DFT results

Crystal & Space group & Case & Functional & Remark & Result & measured \\
\hline
fluorite-type CoSi$_{2}$ & Fm$\bar{3}$m, no. 225 & - & CHGNet 0.3.0 (machine-learned potential) & - & average volume per atom 12.9 Å³ per atom & volume = 12.87 Å³/atom (diffraction) \\
RbPb2PBr2 & P-6m2 & +2% biaxial strain in the (0001) plane, other dimensions held & GW (G0W0 from PBE) & - & calculated electronic band gap 0.52 eV & - \\
ReMoSe3S & - & sheet & DFT (PBEsol) & - & electronic DOS in a window of about ±0.2 eV centered on the Fermi energy 0.456 states/eV per atom & - \\
KBi2 & Fd-3m & - & DFT (r2SCAN) & doubtful & electronic DOS in a window of about ±0.2 eV centered on the Fermi energy 0.627 states/eV per atom & - \\
pyrochlore Y$_{2}$Mn$_{2}$O$_{7}$ & - & - & SevenNet-l3i5 (machine-learned potential) & - & v$_{L}$ (polycrystal) 7.621 km s⁻¹; transverse elastic wave velocity in the polycrystal 4.167 km s⁻¹; Debye temperature Θ$_{D}$ from the average sound velocity 611.9 K & - \\
monoclinic Sn$_{6}$SeTe$_{5}$ & P2/m, no. 10 & - & DFT (PBEsol) & - & formation energy from the elements -0.31 eV atom⁻¹ & - \\
Ruddlesden-Popper Sr$_{2}$ZrO$_{4}$ & I4/mmm, no. 139 & - & HSE06@PBE & - & calculated electronic band gap 5.14 eV & - \\
trigonal LiCu$_{2}$ & P$\bar{3}$m1, no. 164 & on the lattice of LiAg2 & DFT (r2SCAN) & without LO-TO splitting & highest phonon wavenumber at q = 0 (without LO–TO splitting) 161 cm^-1 & - \\
Cu2Te & I41/amd & - & revPBE+D3 & doubtful: it includes the strain energy of another functional's geometry & relative energy E$_{rel}$ (reference: Fm$\bar{3}$m structure) -116.1 meV/atom & - \\
SmSI-type HfNCl & - & +1.6% biaxial strain in the (0001) plane & PBE+D3(BJ) & without LO-TO splitting & highest phonon wavenumber at q = 0 (without LO–TO splitting) 614 cm^-1 & unstrained HfNCl (R-3m): highest zone-centre phonon = 633 cm⁻¹ (Raman spectroscopy) \\
rhombohedral Zr$_{2}$Ti$_{2}$CN$_{3}$ & R$\bar{3}$m, no. 166 & -0.75% biaxial strain in the (0001) plane & DFT (r2SCAN) & - & a 3.122 Å; lattice parameter c 30.97 Å; D$_{calc}$ 6.330 g/cm3; nearest-neighbor distance averaged over all atoms 2.206 Å; minimum first-shell distance around C 2.163 Å; longest C–X distance (X = first-shell neighbor) 2.163 Å & - \\
In3Al2P5 & I-4m2 & - & LAK & - & directional harmonic mean hole mass ⟨1/m$_{h}$*⟩⁻¹ 0.314 m_0 & - \\
rhombohedral SnGe$_{7}$ & R3, no. 146 & +3.6% biaxial strain in the (0001) plane & DFT (PBE) & - & average volume per atom 24.1 Å³ per atom & - \\
NiMn & P4/mmm & - & LAK & doubtful: it includes the strain energy of another functional's geometry & formation energy from the elements 0.01 eV atom⁻¹ & - \\
monoclinic MgZn$_{2}$O$_{3}$ & Cm, no. 8 & -2% uniaxial strain along [010] & DFT (PBE) & - & calculated electronic band gap 1.36 eV & MgZn2O3 (alloy, P63mc): band gap = 3.99 eV (film, optical transmission) \\
LiIn2 & P-3m1 & - & DFT (PBE) & - & D$_{calc}$ 5.673 g/cm3; nearest-neighbor distance averaged over all atoms 2.989 Å; a 3.331 Å; lattice parameter c 7.207 Å; mean distance between the indium site and the 12 closest atoms 3.228 Å & - \\
K3Cl2Br & P-3m1 & -2% biaxial strain in the (0001) plane & DFT (PBE) & - & average volume per atom 30.0 Å³ per atom & - \\
hexagonal WSe$_{3}$ & P6/mmm, no. 191 & - & TPSS & doubtful: it includes the strain energy of another functional's geometry & relative energy E$_{rel}$ (reference: P$\bar{4}$21m structure) 146.6 meV/atom & - \\
trigonal W$_{2}$AlN$_{3}$ & P3m1, no. 156 & - & PET-OMAD-S (machine-learned potential) & - & Voigt–Reuss–Hill shear modulus 68.01 GPa; Young's modulus (Voigt–Reuss–Hill average) 187.4 GPa; elastic modulus C$_{11}$ 316.9 GPa; elastic modulus C$_{12}$ 195.4 GPa; elastic modulus C$_{13}$ 198.0 GPa; elastic modulus C$_{33}$ 544.2 GPa & - \\
orthorhombic Ta$_{2}$O$_{5}$ & Cmmm, no. 65 & -1% uniaxial strain along [010] & PBE0+D3(BJ) & - & calculated lowest direct band-gap energy E$_{dir}$ 4.863 eV & unstrained Ta2O5 (Amm2): band gap = 4.0 eV (powder, diffuse reflectance) \\
hexagonal CaGe$_{2}$ & P6/mmm, no. 191 & on the lattice of EuGe2 & DFT (PBE) & - & electronic DOS in a window of about ±0.2 eV centered on the Fermi energy 0.386 states/eV per atom; Fermi velocity averaged over the Fermi surface 7.794 10⁵ m/s & - \\
Mn6GaPdN2 & Fm-3m & - & PET-OMat-S (machine-learned potential) & - & formation energy from the elements -0.31 eV atom⁻¹ & - \\
monoclinic CuZnW$_{2}$O$_{8}$ & P2, no. 3 & - & DFT (PBEsol) & - & average volume per atom 10.8 Å³ per atom & - \\
Li2MgSb & P4/mmm & - & PBE+D3(BJ) & without LO-TO splitting & highest phonon wavenumber at q = 0 (without LO–TO splitting) 364 cm^-1 & - \\